First-principles data

Calculations on In₂LiAgPt₄ (P4/mmm) with LDA yield an enthalpy of formation of -0.47 eV per atom.
Calculations on AlNa₃P₂ (C2/c) (biaxial ε∥ = -4.5%, (001) plane) with PET-OMat-S+D3(BJ) (machine-learned potential) yield a mean atomic volume of 19.9 Å³ per atom. Experimentally, unstrained AlNa3P2 (Ibam) has a volume of 22.63 Å³/atom (diffraction).
With PET-MAD-S 1.6 (machine-learned potential), we obtain for AuAg2CuIn (R3m) a lowest zone-center optical phonon frequency (negative if imaginary) of 43.31 cm⁻¹.
With PBE+D3(BJ), we obtain for Al₂AsPO₈ (P222) an electron band mass of 0.67 m₀.
With PBEsol, we obtain for a two-dimensional (2D) nanosheet of ReSeTe an electronic DOS in a window of about ±0.2 eV centered on the Fermi energy of 0.900 states/eV per atom.
With PBEsol, we obtain for Co₃GeSi₂ (Cmmm) a magnetization M of 0.26 μB/atom.
With PBEsol, we obtain for Ir₃Fe (Pm3̄m) (remark: not the ground state; without LO-TO splitting) a highest Γ-point phonon frequency of 181 cm⁻¹.
With LDA, we obtain for W₂N (I4₁/amd) an enthalpy of formation of -0.40 eV per atom. Experiment gives W2N (Fm-3m) a formation enthalpy of -17 kcal/mol (298 K).
Calculations on ZrAl (P4/mmm) (-1.6% uniaxial strain along [001]) with MACE-MPA-0 (machine-learned potential) yield a mean atomic volume of 19.2 Å³ per atom.
With r2SCAN, we obtain for Ge₂Sc₂SeTe₄ (Cm) a mh* (harmonic average over directions) of 0.166 m₀.
With PBE, we obtain for SnLi₂N₂ (P3̄m1) (+1% uniaxial deformation along [0001]) a direction-averaged optical dielectric constant of 6.199, a zero-frequency electronic refractive index (directional average) of 2.490 and a birefringence Δn (ne − no) of -0.285.
With SCAN, we obtain for GaIn₂P₂Sb (Imm2) a calculated band gap of 0.55 eV.